First-principles data

[hybrid DFT (HSE06)] CaH12O6Cl2 (P321): calculated smallest direct gap = 6.679 eV
[HSE06@PBE] w-BN (P63mc): calculated smallest direct gap = 9.936 eV; vs expt.: BN (hexagonal (layered), P63/mmc): smallest direct gap = 6.42 eV (film, 300 K, photocurrent excitation spectroscopy)
[DFT (r2SCAN)] titanium orthosilicate (P63mc), +0.5% biaxial strain parallel to (0001): calculated smallest direct gap = 4.559 eV
[AM05] high quartz (silica): calculated smallest direct gap = 6.005 eV; vs expt.: SiO2 (P42/mnm): optical gap = 8.75 eV (single crystal, 290 K, optical absorption threshold)
[PBE0@PBE] CdTeMoO6, 2D sheet, in-plane uniaxial ε = +3%, ⊥ shortest lattice translation: calculated smallest direct gap = 5.532 eV
[GW (G0W0@PBE)] wurtzite zinc sulfide, uniaxial strain ∥ [0001]: +1%: calculated smallest direct gap = 3.151 eV; vs expt.: unstrained ZnS (2H, P63mc): band gap = 3.91 eV (2 K, gap at Gamma)
[HSE06@PBE] phenacite-type germanium nitride, uniaxial [0001] strain of +1.6%, laterally clamped: calculated smallest direct gap = 3.110 eV
[DFT (PBE)] cubic SrHfO3 (Pm-3m), -0.8% uniaxial strain along [110]: calculated smallest direct gap = 3.993 eV; vs expt.: SrHfO3 (Pnma): band gap = 6.1 eV (film, spectroscopic ellipsometry)
[PBE0@PBE] WSTe (Pm), -1% biaxial strain in the (001) plane: calculated smallest direct gap = 1.920 eV
[DFT (PBE)] hafnium zirconium tin oxide (HfZrSnO6) (P3m1): calculated smallest direct gap = 3.075 eV
[PBE+D3(BJ)] Sb3As5O12 (P1): calculated smallest direct gap = 3.357 eV
[HSE06@PBE] MgCd2ZnO4 (Cm), at 20 GPa: calculated smallest direct gap = 2.234 eV